Simulation summary

Formula	Space group	Case	Functional	Remark	Result	lab value
Al2CO	P-4m2, No. 115	(001) in-plane biaxial strain of -2%	hybrid DFT (HSE06)	-	calculated E_gap 1.62 eV	-
GaAl3AsP2Sb	Amm2, No. 38	-	DFT-PBEsol	-	V/N 23.0 Å3/atom	-
RhNi3 intermetallic	I4/mmm, No. 139	-	AM05	-	net magnetization 0.67 Bohr magnetons per atom	-
TiSnS3Te	P3m1, No. 156	-	r2SCAN+D3(BJ)	-	frequency of the lowest Γ-point optical mode (negative values denote imaginary frequencies) 22.31 cm^-1	-
Sc2ZrS4 (scandium zirconium sulfide)	Cmmm, No. 65	-	r2SCAN-L	-	formation energy -2.02 eV atom⁻¹	-
Si5Sn	P3m1	-	GFN1-xTB (tight binding)	-	B_0 76 GPa	-
V4CrFe	P4/mmm	+2% biaxial strain in the (001) plane	DFT (LDA)	-	V/N 12.0 Å3/atom	-
Ga4PN3	Cm, No. 8	-	hybrid DFT (HSE06)	-	calculated E_gap 0.50 eV	-
Sn9Si (tin silicide)	R3m, No. 160	-	GFN1-xTB (tight binding)	-	frequency of the lowest Γ-point optical mode (negative values denote imaginary frequencies) 19.84 cm^-1	-
TiRu	P4/mmm	-	optB88-vdW	-	calculated E_gap 0.00 eV	TiRu (B2, Pm-3m): band gap 0 eV (a metal, no gap)
CuAlBi intermetallic	P63mc, No. 186	-	DFT-PBEsol	-	V/N 21.0 Å3/atom	-
SiC	P-6m2, No. 187	under an applied pressure of 2 GPa	DFT (LDA)	-	V/N 12.4 Å3/atom	SiC (51-layer polytype, R3m) at ambient pressure: volume 10.34 Å³/atom (diffraction)
Ba2IrNi intermetallic	R3m, No. 160	-	r2SCAN+D3(BJ)	-	V/N 32.9 Å3/atom	-
TiGeSi	Cmmm, No. 65	same cell size and shape as WGeSi	DFT-PBEsol	-	electrical resistivity at 300 K 25.8 μΩ·cm	-
CaMg2PAs	P3m1, No. 156	-	PET-MAD-S 1.6 (machine-learned potential)	-	formation energy -1.14 eV atom⁻¹	-
SrLaAgSeTe2	Cmcm, No. 63	-	BLYP	-	V/N 33.5 Å3/atom	-
Ge5C3	R3m, No. 160	-	DFT (r2SCAN)	-	V/N 15.4 Å3/atom	-
Ta3MoCo2 intermetallic	Fmm2, No. 42	-	MS1	-	calculated E_gap 0.00 eV	-
Sn2HfGeN4	Cm, No. 8	+3% axial strain along [010] at fixed cross-section	RS-DDH	-	calculated direct band gap 2.400 eV	-
MgCd3SeTe3	R3m, No. 160	-	PET-MAD-S 1.6 (machine-learned potential)	-	formation energy -0.77 eV atom⁻¹	-
Fe5Sn intermetallic	Cmmm, No. 65	same cell size and shape as Fe5Ge	PBEsol+DMFT	-	calculated E_gap 0.00 eV	-
HfTaC2	Pmmn	-	DFT-PBEsol	-	formation energy -0.87 eV atom⁻¹	-
BaNiSn3 intermetallic	I4mm, No. 107	(001) in-plane biaxial strain of -2%	hybrid DFT (HSE06)	-	frequency of the lowest Γ-point optical mode (negative values denote imaginary frequencies) 75.40 cm^-1	-
zinc-blende MgTe	-	-3.6% axial strain along [001] at fixed cross-section	DFT (r2SCAN)	-	average nearest-neighbor distance 2.765 angstrom; minimum first-shell distance around Mg 2.765 angstrom; distance from magnesium to the furthest atom in its first coordination sphere 2.765 angstrom	-
Y2O2Te	I4/mmm	+1.6% biaxial strain in the (110) plane	DFT-PBEsol	-	calculated E_gap 0.97 eV	-
W2RuCu	Cmmm	on the lattice of W2RuPt	DFT (r2SCAN)	-	EPC constant λ 0.566; electron mean free path (EMFP) at room temperature 5.889 nm	-
Cs2Li3I5 (cesium lithium iodide)	C2/m, No. 12	-	DFT (LDA)	-	calculated direct band gap 3.674 eV	-
Rb2TlInBr4 (rubidium thallium indium bromide)	P2/m, No. 10	-	RS-DDH	-	calculated direct band gap 4.545 eV	-
KNa2AsS4	I-42m, No. 121	-	r2SCAN+rVV10	-	electron effective mass 0.71 m_e	-
Sr2Mg2SiGe	Pmc21, No. 26	-	DFT (r2SCAN)	doubtful: the gap is so narrow that the bands may be inverted	electron effective mass 0.32 m_e	-
TiPd	P4/nmm	-	PET-MAD-S 1.6 (machine-learned potential)	-	V/N 15.7 Å3/atom	TiPd (Pm-3m): volume 16.08 Å³/atom (diffraction)
InGaS2 (indium gallium sulfide)	C2/c, No. 15	-	PET-OMat-S+D3(BJ) (machine-learned potential)	-	B_0 24 GPa	-